Calculated properties

Q: What does DFT (PBEsol) give for LuCuSn (P6_3mc, no. 186) (under biaxial strain of -1.6% in the (10-10) plane)?
A: The electronic density of states near the Fermi level (within about 0.2 eV) is 0.163 states/eV per atom, the strain-induced change in total energy is 6.002 meV per atom and the mean biaxial stress (tension positive) is -2.866 GPa.

Task: estimate the DFT (PBEsol) result for β-diantimony tetroxide.
Answer: lattice parameter a 12.06 angstrom, cell length b 4.877 angstrom, unit cell dimension c 5.402 angstrom, ρ_calc 6.655 g/cc, mean nearest-neighbour distance 2.011 angstrom and conventional unit-cell parameter β 105.0 degrees
When SbO2 (C2/c) is measured, a = 12.057, b = 4.835, c = 5.384 Å (single crystal, single-crystal X-ray diffraction, on the paper's own axes). When SbO2 (cervantite, Pna21) is measured, the density is 6.64 g/cm³ (synthetic).